Calculated properties

According to SevenNet-l3i5 (machine-learned potential), RuCo2NiSi8 in P4/mmm, no. 123 has a Hill-averaged shear modulus GH of 25.50 GPa, a polycrystalline Young's modulus (Hill) of 72.90 GPa, a C11 of 196.2 GPa, a C12 of 151.1 GPa, a C13 of 168.0 GPa and a C33 of 181.1 GPa.
According to GGA-PBEsol, SrCaTi2O6 in P4/mmm (on the lattice of BaCaTi2O6) has a calculated Eg^dir of 1.879 eV.
At the GGA-PBE level, SmW3Ni9 in Imm2, no. 44 shows a formation energy of -0.12 eV/atom.
According to GGA-PBEsol, NaLiFe2F6 in Amm2, no. 38 (uniaxial strain ε = -1% along [001]) has a maximum spin magnetic moment on a single atom of 3.418 μ_B, a strain-induced change in total energy of 0.249 meV per atom and an applied uniaxial stress (σ > 0 for tension) of -0.772 GPa.
According to rSCAN, HfSn2SiO8 in Pmmm, no. 47 (+2% (001) biaxial strain) has a calculated electronic band gap of 1.97 eV.
According to GGA-PBEsol, Ru2GeSi in P21 (-0.8% uniaxial strain along [001]) has a longest Ru–neighbour distance in the first coordination sphere of 2.953 Å and an average transverse strain of 0.295 %.
According to GGA-PBEsol, NaLiSi2 in Imm2 has a density of 1.413 g/cm3, a mean nearest-neighbor separation of 2.513 Å, a unit cell dimension a of 4.536 Å, a lattice parameter b of 6.923 Å, a lattice constant c of 6.444 Å and an average distance from the Si site to the atoms in its nearest-neighbour shell of 2.148 Å.
At the GGA-PBE level, Sr2MoCrO6 in P4/mmm, no. 123 (+2% (001) biaxial strain) (remark: not the ground state) shows a magnetic moment per atom of 0.23 μ_B/atom.
According to PBE0@PBE, MgZn2O3 in Imm2, no. 44 has a calculated electronic band gap of 3.88 eV. As measured, MgZn2O3 (alloy, P63mc) has a band gap of 3.99 eV (film, optical transmission).
At the LAK level, monoclinic AlNbO4 in C2/m (+1.2% uniaxial strain along [100]) shows a cell volume per atom of 12.0 Å^3/atom.
According to PET-OMat-S (machine-learned potential), Pt2PdNiGe4 in Pm has a Hill-averaged shear modulus GH of 45.30 GPa, a polycrystalline Young's modulus (Hill) of 121.8 GPa, a VRH Poisson's ratio of 0.344, a longitudinal sound velocity vl (polycrystalline) of 4.181 km/s, a transverse elastic wave velocity in the polycrystal of 2.037 km/s and a Debye temperature from elastic constants of 269.9 K.
According to SevenNet-l3i5 (machine-learned potential), CoPdGe2 in P2_1, no. 4 has a cell volume per atom of 14.5 Å^3/atom.
According to r2SCAN+SOC, Ni3Sn4 in C2/m, no. 12 (uniaxial strain ε = +1% along [010]) has a calculated electronic band gap of 0.00 eV. Experimentally, unstrained Ni3Sn4 (C2/m) has a band gap of 0 eV (metallic, no gap).
According to GGA-PBE, WNbSi4 in C2/m, no. 12 (remark: doubtful: it includes the strain energy of another functional's geometry) has a formation energy of -0.40 eV/atom.
According to DFT-LDA, RbNa5S6 in Amm2, no. 38 (+3% (010) biaxial strain) has a cell volume per atom of 23.4 Å^3/atom.
According to PBE+D3(BJ), PbMg2I6 in R3m has a calculated electronic band gap of 2.46 eV.
According to r²SCAN, LiAlNb2O6 in Pmm2, no. 25 (4 GPa) has a unit cell dimension a of 2.947 Å, a lattice parameter b of 9.517 Å, a lattice constant c of 3.973 Å, a density of 4.704 g/cm3, a mean nearest-neighbor separation of 1.846 Å and a shortest Li–X distance (X in the first shell) of 2.163 Å.
According to GGA-PBEsol, Mg6N2PSb in P4/mmm, no. 123 (uniaxially strained by -3.6% along [110], zero transverse strain) has a strain-induced change in total energy of 13.00 meV per atom and an applied uniaxial stress (σ > 0 for tension) of -7.803 GPa.
At the GGA-PBE level, Sc2TaVAl2As2 in Pm (at 3 GPa) shows a DOS within ~0.2 eV of EF of 0.341 states/eV per atom.
According to GGA-PBE, Pr8Mn5C12 in C2/m, no. 12 has a cell volume per atom of 16.6 Å^3/atom.
According to GGA-PBE, ordered HgS0.5Se0.5 in P3m1, no. 156 has a cell volume per atom of 28.9 Å^3/atom.
According to DFT-LDA, Tl3ClBr2 in P-6m2, no. 187 has a lowest zone-center optical phonon frequency (negative if imaginary) of 29.08 cm-1.
At the TPSS level, InGa2SbAs2 in P3m1 (remark: doubtful) shows a DOS within ~0.2 eV of EF of 0.020 states/eV per atom.
According to GGA-PBEsol, CoCu2Al3 in Fmm2, no. 42 (5 GPa) has a unit cell dimension a of 4.613 Å, a lattice parameter b of 8.808 Å, a lattice constant c of 7.544 Å, a density of 5.785 g/cm3, a mean nearest-neighbor separation of 2.407 Å and a shortest Co–X distance (X in the first shell) of 2.506 Å.